Crystal	Space group	Case	Theory	Remark	Result	measured
Zn2BeTe3	Imm2	-	r2SCAN	without LO-TO splitting	highest Γ-point phonon frequency 440 cm-1	-
Hf4NiZn	Cmmm	-	PBEsol	-	average volume per atom 18 A^3/atom	-
MnNbRb2F6	Fm-3m	-	TPSSh	-	average volume per atom 16 A^3/atom	-
SrB2C2	I4/mcm	-	PBEsol	doubtful: the gap is so narrow that the bands may be inverted	CBM effective mass 0.78 m0	-
Sc4AsSb2Bi	P2/m	-	HSE06	-	average volume per atom 24 A^3/atom	-
AuMnHf2	P4/mmm	-	HSE12s	-	density of electronic states g(E) within roughly 0.2 eV on either side of the Fermi level 0.509 states/eV per atom; average Fermi velocity 4.264 10⁵ m/s; G_VRH 74.97 GPa; polycrystalline Young's modulus (Hill) 194.2 GPa; C11 243.1 GPa; C12 101.0 GPa	-
InAuTi	F-43m	-	LDA	without LO-TO splitting	highest Γ-point phonon frequency 207 cm-1	-
SnMoHf	I4/mmm	fixed HfNbSn cell	rev-vdW-DF2	-	density of electronic states g(E) within roughly 0.2 eV on either side of the Fermi level 0.775 states/eV per atom	-
OsLaNaH6	F-43m	-	LDA	-	hole effective mass mh* harmonically averaged over directions 2.440 m0	-
Pb3O4	Pbam	-	WC	-	calculated smallest direct gap 1.573 eV	-
Mg3IrNi2In3	P-62m	-	MACE-MPA-0 (machine-learned potential)	-	average volume per atom 18 A^3/atom	-
TiMo2SiC2	P63/mmc	-	PBEsol+DMFT	-	maximum long-time d-shell magnetic moment in the paramagnetic phase 0.093 Bohr magnetons; max. d-shell μ_inst 1.734 Bohr magnetons; quasiparticle mass enhancement 1.089	-
ordered ZnGe0.5Si0.5N2	Pm	fixed Zn2SnSiN4 cell	r2SCAN	-	average nearest-neighbour interatomic distance 1.837 angstrom; average distance from the Ge site to its 4 nearest neighbors 1.937 angstrom	-
D019 Ir3Mo	-	-	optB86b-vdW	-	E_form -0.3 eV/atom	-
β-SrCN2	R-3m	+5.4% shear strain between [11-20] and [0001]	HSE06+BSE	-	electron–hole binding energy of the lowest direct excitonic state 1.317 eV; n(589 nm) with excitonic effects 1.928	-
Al2Au2MgBa	P-3m1	-	r2SCAN	-	E_form -0.6 eV/atom	-
ordered ScAl0.5Ga0.5	P4/mmm	fixed Sc2ZnGa cell	HSE06	-	density of electronic states g(E) within roughly 0.2 eV on either side of the Fermi level 0.317 states/eV per atom; average Fermi velocity 5.087 10⁵ m/s	-
CuAlBr4	I-4	-	SOGGA	without LO-TO splitting	highest Γ-point phonon frequency 381 cm-1	-
Ta3Sn	Pm-3n	-0.5% uniaxial strain along [111]	r²SCAN-L	-	average volume per atom 19 A^3/atom	unstrained Ta3Sn (Pm-3n): volume = 18.36 Å³/atom (diffraction)
wurtzite ZnS	P6_3mc	applied [0001]–[11-20] shear of +2.25%	PET-OMat-S (machine-learned potential)	-	lattice thermal conductivity at 300 K, averaged over x, y and z 31.78 W/mK; κ_lat ⊥ c at 300 K 31.64 W/mK; lattice thermal conductivity κL along c at 300 K 32.06 W/mK; κl,avg (300 K, no isotope scattering) 34.74 W/mK	ZnS (cubic, F-43m): thermal conductivity = 27 W/(m K) (single crystal, undoped); unstrained ZnS (phase not stated): thermal conductivity = 27 W/(m K) (grade ZnS(m)); unstrained ZnS (wurtzite, P63mc): thermal conductivity = 27 W/(m K) (in the basal plane)
Al2CuAg	Pmm2	-	r²SCAN+rVV10	-	density of electronic states g(E) within roughly 0.2 eV on either side of the Fermi level 0.182 states/eV per atom; average Fermi velocity 8.282 10⁵ m/s	-
Fe6PbSi	P4/mmm	-	PBEsol+SOC	-	magnetic moment per atom 1.4 μ_B/atom	-
ZrVCN	R3m	-	MS1	-	calculated energy gap 0.0 eV	-
Ga2ZnCu3	P4/mmm	-	PBEsol	-	average volume per atom 13 A^3/atom	-